First-principles data

- Li4GeS4 (space group Pnma): revPBE+D3 lattice parameter a 13.772 Å, unit cell dimension b 7.525 Å, c 5.976 Å [experiment: a = 14.034, b = 7.755, c = 6.15 Å (diffraction, on the paper's own axes)]
- RbCuZrS$_{3}$ (space group Cmcm, no. 63): RPBE lattice parameter a 3.829 Å, unit cell dimension b 15.378 Å, c 9.954 Å [experiment: a = 3.76 Å (single crystal, 293 K, single-crystal X-ray diffraction, on the paper's own axes)]
- AlB2-type chromium diboride: r2SCAN+rVV10 lattice parameter a 2.961 Å, c 3.072 Å [experiment: a = 2.969, c = 3.066 Å (θ, AlB2 type)]
- Li$_{2}$ZnGe (space group F$\bar{4}$3m, no. 216): DFT (PBEsol) lattice parameter a 6.074 Å [experiment: a = 6.114 Å (cubic, single crystal, 173 K, single-crystal X-ray diffraction)]
- strontium metatantalate (space group Pnma, no. 62): hybrid DFT (HSE06) lattice parameter a 11.045 Å, unit cell dimension b 7.626 Å [experiment: a = 11.013, b = 7.632, c = 5.621 Å (diffraction, on the paper's own axes)]
- LuRh$_{2}$ Laves phase: RPBE lattice parameter a 7.533 Å [experiment: a = 7.355 Å (diffraction)]
- Nb2C (space group Pnma): optB88-vdW lattice parameter a 10.982 Å, unit cell dimension b 3.101 Å, c 4.980 Å
- Sm4GaSbS9 (space group Aea2): PBE+D3 lattice parameter a 13.597 Å, unit cell dimension b 13.907 Å, c 14.115 Å [experiment: a = 13.64, b = 13.983, c = 14.166 Å (293 K, diffraction, on the paper's own axes)]
- hexagonal Mn$_{3}$Ge (space group P6$_{3}$/mmc, no. 194): r2SCAN+D3 lattice parameter a 5.309 Å, c 4.376 Å [experiment: a = 5.347 Å (D0_19, composition Mn3.4Ge)]
- Tl$_{4}$PbTe$_{3}$ (space group I4/mcm, no. 140): r2SCAN+rVV10 lattice parameter a 8.870 Å, c 13.137 Å [experiment: a = 8.84, c = 13.06 Å (tetragonal)]
- silver orthoperiodate (space group R$\bar{3}$c, no. 167): DFT (PBE) lattice parameter a 6.004 Å, c 32.904 Å [experiment: a = 5.937, c = 32.147 Å (diffraction)]
- Th$_{7}$Rh$_{3}$ (space group P6$_{3}$mc, no. 186): revPBE lattice parameter a 10.081 Å, c 6.335 Å [experiment: a = 10.02 Å (D10_2)]
- Rb2In2(Te4O10)(TeO3)2 (space group P-1): DFT (PBE) lattice parameter a 5.867 Å, unit cell dimension b 7.790 Å, c 11.318 Å, α 79.45 deg, ∠(a, c) 89.64 deg, lattice angle γ 71.78 deg
- Bi$_{4}$GeTe$_{7}$ (space group P$\bar{3}$m1, no. 164): revPBE (remark: it relaxed far from the starting structure) lattice parameter a 4.439 Å, c 31.521 Å [experiment: a = 4.353, c = 23.939 Å (300 K, powder XRD)]
- Cs$_{2}$CdGe$_{3}$S$_{8}$ (space group P2$_{1}$2$_{1}$2$_{1}$, no. 19): HSEsol lattice parameter a 7.415 Å, unit cell dimension b 12.926 Å, c 16.990 Å [experiment: a = 7.419, b = 12.51, c = 17.084 Å (293 K, diffraction, on the paper's own axes)]
- rhombohedral bismuth iodide: optB86b-vdW lattice parameter a 7.546 Å, c 20.769 Å [experiment: a = 7.5, c = 20.68 Å (BiI3 type)]